Computed values

PET-OMat-S (machine-learned potential) gives nickeline (NiAs) (initialized in the P63/mmc phase) an energy of formation of -0.28 eV per atom. As measured, it has a formation enthalpy of -72 kJ/mol (hexagonal, 298 K).
GGA-PBE predicts that trigonal YGaN2 in P3m1 has an elastic constant C33 of 173.7 GPa, an elastic constant C44 of 31.21 GPa, a Poisson's ratio (Hill average) of 0.357, a longitudinal speed of sound in a polycrystal of 5.740 km/s, a transverse speed of sound in a polycrystal of 2.710 km/s and an elastic Debye temperature of 367.0 K.
HSE03 gives monoclinic HfTiV2O8 in Pm (biaxially strained by +2.4% in the (010) plane) (remark: doubtful: it includes the strain energy of another functional's geometry) an energy relative to the unstrained cell of 9.918 meV/atom.
optB88-vdW predicts that orthorhombic TiWAs2 in Imm2 (biaxially strained by -0.5% in the (010) plane) has a lowest optical phonon at the zone centre (negative if imaginary) of 131.9 cm⁻¹.
GGA-PBEsol predicts that CdBe4S3Se2 in R3m (remark: without LO-TO splitting) has a top optical phonon of 638 cm⁻¹.
LAK predicts that In2O3 in R-3 has a theoretical band gap of 1.84 eV. Experiment gives In2O3 (Ia-3) a band gap of 2.8 eV (indirect).
DFT-LDA gives cubic Ru2FeSn in Fm-3m (biaxially strained by +1.2% in the (001) plane) a density of states within about 0.2 eV of the Fermi level of 0.843 states/eV per atom, a mean Fermi velocity of 2.958 10⁵ m/s, a spin polarisation near the Fermi level of 39.12 % and a largest spin moment on one atom of 2.963 μB. When unstrained Ru2FeSn (Fm-3m) is measured, the ordered moment is 3.16 μB (for Fe, 15 K, neutron powder diffraction).
rev-vdW-DF2 gives SnCdO2 in P4/nmm a volume of 16.4 Å³ per atom.
r²SCAN gives trigonal GaAlAsP3 in P3m1 a density of states within about 0.2 eV of the Fermi level of 0.170 states/eV per atom.
GGA-PBE gives an ultrathin sheet of SbInSeTe2 (remark: doubtful) an electron affinity of 4.35 eV.
GGA-PBE gives ScGaAlN3 in Imm2 (remark: without LO-TO splitting) a top optical phonon of 617 cm⁻¹.
SCAN predicts that trigonal Ge2Sc2Te5 in P-3m1 (P-3m1-type order, 14% pairs of dissimilar atoms) has a theoretical band gap of 0.00 eV.
GGA-PBE gives LiAlTi2O6 in Pmm2 (at 6 GPa) a volume of 10.8 Å³ per atom.
DFT-LDA predicts that orthorhombic PbHgSTe in Pmm2 has an elastic Debye temperature of 157.1 K.
GGA-PBE predicts that tetragonal SrFCl in P4/nmm has an energy of formation of -3.26 eV per atom.
GFN1-xTB (tight binding) predicts that a sheet of ZrSSe has a theoretical band gap of 0.77 eV.